GGA-PBEsol predicts that Na2LiAgBe4Sb4 (C2/m) (remark: doubtful) has a mean electronic relative permittivity of 13.10 and a long-wavelength refractive index (mean over directions) of 3.619. r²SCAN gives InAlP₂ (I4̄2d, #122) a mean electronic relative permittivity of 8.358 and a long-wavelength refractive index (mean over directions) of 2.891. In the lab, InAlP2 (alloy, F-43m) shows a refractive index of 2.9251 (film, at 1735.21 nm, spectroscopic ellipsometry at 1.735 µm). DFT-LDA gives ZnSnSeO₆ (P312, #149) (same cell size and shape as CdSnSeO₆) (remark: doubtful) a mean electronic relative permittivity of 4.900 and a long-wavelength refractive index (mean over directions) of 2.214. r²SCAN gives Ti₃Pt₃Ge₂Si (I4̄m2, #119) (remark: doubtful) a mean electronic relative permittivity of 17.06 and a long-wavelength refractive index (mean over directions) of 4.131. GGA-PBEsol predicts that In2S3 (C2/m) (+2% biaxial strain in the (001) plane) (remark: doubtful) has a mean electronic relative permittivity of 8.379 and a long-wavelength refractive index (mean over directions) of 2.895. When In2S3 (β, I41/amd) is measured, the electronic permittivity is 6.5 (300 K, n-type). When In2S3 (γ, P-3m1) is measured, the refractive index is 2.84 (300 K, Sb-doped). SOGGA11 predicts that Cs3KAu2P2 (Pm) (on the lattice of Cs3KAg2P2) (remark: doubtful) has a mean electronic relative permittivity of 6.644 and a long-wavelength refractive index (mean over directions) of 2.578. GGA-PBEsol predicts that Li2Ba2PAs (P-6m2) (remark: doubtful) has a mean electronic relative permittivity of 9.511 and a long-wavelength refractive index (mean over directions) of 3.084. r²SCAN+D4 predicts that Zn₂Cd₃S₃Se₂ (R3m, #160) (remark: doubtful) has a mean electronic relative permittivity of 6.001 and a long-wavelength refractive index (mean over directions) of 2.450. r²SCAN gives Ag₄TeS₇ (P1, #1) a mean electronic relative permittivity of 7.263 and a long-wavelength refractive index (mean over directions) of 2.695. r²SCAN gives CsTaOBrCl3 (P1) a mean electronic relative permittivity of 3.194 and a long-wavelength refractive index (mean over directions) of 1.787. r²SCAN predicts that YAgGe₂S₄ (P2/m, #10) (remark: doubtful) has a mean electronic relative permittivity of 11.99 and a long-wavelength refractive index (mean over directions) of 3.462. GGA-PBEsol gives MgCd₂STe₂ (I4̄m2, #119) (remark: doubtful) a mean electronic relative permittivity of 6.950 and a long-wavelength refractive index (mean over directions) of 2.636. SOGGA predicts that ScIn₂N₃ (P3̄m1, #164) (remark: doubtful) has a mean electronic relative permittivity of 9.603 and a long-wavelength refractive index (mean over directions) of 3.099. r²SCAN gives RbIBr (C2/m, #12) a mean electronic relative permittivity of 3.283 and a long-wavelength refractive index (mean over directions) of 1.812. GGA-PBEsol predicts that Tl₃BiSe₃ (R3m, #160) (remark: doubtful) has a mean electronic relative permittivity of 15.98, a mean lattice thermal conductivity at 300 K of 0.280 W/(m K), a lattice thermal conductivity across the c axis at 300 K of 0.314 W/(m K), a lattice thermal conductivity along the c axis at 300 K of 0.213 W/(m K), a mean lattice thermal conductivity at 300 K with a single isotope of each element of 0.281 W/(m K) and a long-wavelength refractive index (mean over directions) of 3.998. GGA-PBEsol gives Rb₂BaSnI₆ (R3, #146) a mean electronic relative permittivity of 3.973, a long-wavelength refractive index (mean over directions) of 1.993 and a birefringence (extraordinary less ordinary index) of -0.005. EV93 gives GaAlS₃ (Cc, #9) a mean electronic relative permittivity of 4.860 and a long-wavelength refractive index (mean over directions) of 2.205. r²SCAN+D4 predicts that CdZn₄Te₅ (R3m, #160) has a mean electronic relative permittivity of 7.740 and a long-wavelength refractive index (mean over directions) of 2.782. r²SCAN predicts that K₂ThSnSeS₃ (Pm, #6) has a mean electronic relative permittivity of 5.560 and a long-wavelength refractive index (mean over directions) of 2.358. GGA-PBEsol predicts that RbSbTe₂ (R3̄m, #166) (remark: doubtful) has a mean electronic relative permittivity of 13.13, a mean lattice thermal conductivity at 300 K of 1.621 W/(m K), a lattice thermal conductivity across the c axis at 300 K of 1.756 W/(m K), a lattice thermal conductivity along the c axis at 300 K of 1.351 W/(m K), a mean lattice thermal conductivity at 300 K with a single isotope of each element of 1.629 W/(m K) and a long-wavelength refractive index (mean over directions) of 3.624. r²SCAN gives BaSrO₄ (Cmmm, #65) a mean electronic relative permittivity of 3.236 and a long-wavelength refractive index (mean over directions) of 1.799. GGA-PBEsol predicts that Cu2InBSe4 (I-4) (remark: doubtful) has a mean electronic relative permittivity of 11.43 and a long-wavelength refractive index (mean over directions) of 3.380. GGA-PBEsol predicts that ScPdP (F4̄3m, #216) (remark: doubtful) has a mean electronic relative permittivity of 16.16 and a long-wavelength refractive index (mean over directions) of 4.021. r²SCAN gives Rb₂Ca₂AsSb (P4mm, #99) a mean electronic relative permittivity of 5.337 and a long-wavelength refractive index (mean over directions) of 2.310.